Computed values

crystal; symmetry; case; method; result; measured
CaTa4O11 (calcium tantalum oxide); P6_322; -; PBE; electronic permittivity 5.15; -
Nb2O15Pb2Se4; C2/c; -; HSE06+D3; "lattice constant a 26.422 Å; lattice constant b 6.966 Å; lattice constant c 7.635 Å; cell angle β 94.35 degrees"; -
diopside (CaMgSi2O6); C2/c; -; PBE+D3; "elastic constant C33 260 GPa; elastic constant C44 77.9 GPa; elastic constant C66 73.4 GPa"; -
CuSiO3·H2O; R-3; -; r²SCAN+U; calculated band gap 2.70 eV; band gap 3.8 eV (rhombohedral dioptase, hexahydrate, powder, 300 K, UV-VIS reflectance)
beta-Ga2O3; C2/m; -; r²SCAN0; "elastic constant C33 388 GPa; elastic constant C44 59.6 GPa; elastic constant C66 106 GPa"; -
intermetallic YAg; Pm-3m; -; r2SCAN; volume 23.8 Å³/atom; volume 23.52 Å³/atom (diffraction)
KH3Se2O6; Pbcn; -; vdW-DF3-opt2; calculated band gap 4.36 eV; optical gap 4.9 eV (single crystal, 298 K, approximate value, optical absorption edge)
skutterudite IrSb3; -; -; B3LYP; lattice constant a 9.436 Å; a = 9.247 Å (skutterudite, polycrystal, Rietveld X-ray diffraction)
B33 HfPt; Cmcm; -; PBE; "lattice constant a 3.398 Å; lattice constant b 10.351 Å; lattice constant c 4.306 Å"; -
cristobalite-type BPO4; I-4; on the r2SCAN structure; mBJ; calculated least direct gap 10.54 eV; -
LiGaSe2 (lithium gallium selenide); Pna2_1; with r2SCAN cell and atomic positions; DD-r²SCANH with spin-orbit coupling; calculated least direct gap 3.70 eV; band gap 3.65 eV (single crystal, 298 K)
BaI4O12Pd; P1; -; rev-vdW-DF2; volume 16.2 Å³/atom; volume 16.60 Å³/atom (293 K, diffraction)
siderite (FeCO3); R-3c; -; B3LYP; spin moment of Fe 3.48 μB; ordered moment 5 μB (calcite type, for Fe, neutron diffraction)
trippkeite (As2CuO4); -; -; optB88-vdW; "isotropic shear modulus 12.9 GPa; isotropic Young's modulus 34.3 GPa; isotropic Poisson's ratio 0.335; elastic constant C11 35.3 GPa; elastic constant C12 29.9 GPa; elastic constant C13 18.6 GPa"; -
delafossite CuInO2; R-3m; -; LAK; "lattice constant a 3.354 Å; lattice constant c 17.480 Å"; a = 3.292, c = 17.388 Å (delafossite)
weissbergite (S2SbTl); -; -; PBE; electronic permittivity 8.84; electronic permittivity 10.732 (300 K, refractive index dispersion)
spinel CuRh2S4; Fd-3m; -; r2SCAN; formation energy -0.58 eV/atom; -
BrCdHgS; Cmmm; -; r²SCAN+D3; formation energy -0.35 eV/atom; -
CuAl2-type BMn2; -; -; r2SCAN; net magnetic moment 0.02 μB/atom; -
CsLaP4O12; P21; -; vdW-DF2; formation energy -2.54 eV/atom; -
B8Cd12Ge17O58; P-4; with r2SCAN cell and atomic positions; B3LYP; calculated band gap 4.07 eV; B8Cd12Ge17O58 (phase not stated): band gap 4.27 eV (powder)
Tm2ZnS4; Pnma; -; rVV10; formation energy -1.77 eV/atom; -
wolframite-type MgWO4; P2/c; -; vdW-DF-cx; "lattice constant a 4.702 Å; lattice constant b 5.697 Å; lattice constant c 4.936 Å; cell angle β 90.58 degrees"; a = 4.686, b = 5.674, c = 4.927 Å (powder XRD, on the paper's own axes)
Fe5O12Tb3 garnet; -; -; r²SCAN0; lattice constant a 12.350 Å; a = 12.436 Å (garnet, 298 K)